Q: What does PBEsol give for the (1 0 0) face of Nb8In [No. 139] (4.9 Å film) (remark: doubtful)?
A: The N(E) within ~0.2 eV of EF is 1.075 states/eV per atom.

Task: estimate the PBEsol result for Ag at the Mg position (AgMg) (site 2 of 2) in Mg4NiZn [No. 69] (1 in 16).
Answer: cell length a 8.990 Å, lattice parameter b 8.947 Å, unit-cell parameter c 10.76 Å, average distance from the dopant site to its 13 nearest neighbors 2.994 Å and relative change in volume per atom -1.395 %

Task: estimate the PBEsol result for the (3 1 1) face of antifluorite lithia (9.7 Å film).
Answer: specific surface energy 1.56 J m⁻²

Q: What does M06 give for thortveitite-type scandium disilicate?
A: The theoretical width of the largest electronic gap close to EF is 6.989 eV and the theoretical energy of the lowest unoccupied state relative to the highest occupied state is 6.989 eV.

Task: estimate the r²SCAN result for the (1 1 0) face of Pd8AgGa2 [No. 12] (3.8 Å film).
Answer: ⟨dNN⟩ 2.488 Å, slab thickness d between the centres of the outermost atoms 2.677 Å and separation of the closest pair of atoms 2.423 Å

Task: estimate the OFR2 result for a neutral Sb-site vacancy (VSb) (next to 1 Se and 5 Te) in Sb2SeTe2 [No. 11] (40-atom cell).
Answer: theoretical width of the largest electronic gap close to EF 0.536 eV and theoretical energy of the lowest unoccupied state relative to the highest occupied state 0.000 eV
As measured, undoped Sb2SeTe2 (alloy, R-3m) has a band gap of 0.42 eV (98 K, FTIR).

Q: What does HSE06 give for a neutral O-site vacancy (VO) (site 2 of 3) in nickel diselenite [No. 15] (32-atom cell, from the pure elements)?
A: The formation energy E_f is 2.72 eV.

Task: estimate the GAM result for the (11-20) face of YScCTe [No. 186] (7.3 Å film).
Answer: theoretical VBM–CBM gap 1.33 eV

Q: What does HSEsol give for the (1 1 0) face of Ag4CuAl3 [No. 10] (12.3 Å film) (remark: doubtful: it includes the strain energy of another functional's geometry)?
A: The specific surface energy is 0.97 J m⁻².

Q: What does mTASK give for the (1 0 1) face of Sr5Au4Ge [No. 123] (11.0 Å film)?
A: The E_vac − EF is 2.55 eV.

Task: estimate the MS1 result for W at the Zr position (WZr) in LaZrTe3 [No. 12] (1 in 6) (remark: doubtful: it includes the strain energy of another functional's geometry).
Answer: substitutional energy 3.04 eV

Task: estimate the PBEsol result for the (1 0 1) face of TaV2Fe3 [No. 123] (10.7 Å film).
Answer: E_vac − EF 4.02 eV

Q: What does HSE12s give for Fe3Pt4Ni2 [No. 12]?
A: The N(E) within ~0.2 eV of EF is 0.292 states/eV per atom, the DOS spin polarization near EF is -19.86 % and the maximum local spin moment is 3.832 Bohr magnetons.

Q: What does HSE06 give for NaCNS [No. 62]?
A: The atomic volume is 19.6 Å3/atom.
Measurements on NaCNS (Pnma) find a volume of 19.36 Å³/atom (diffraction).

Task: estimate the r²SCAN result for the (11-20) face of Nb3WCN3 [No. 156] (4.4 Å film).
Answer: E_vac − EF 3.99 eV

Task: estimate the r²SCAN result for Sc4AgAuHgAl [No. 12].
Answer: average distance from Ag to its 14 nearest neighbors 3.164 Å and average distance from Au to its 14 nearest neighbors 3.179 Å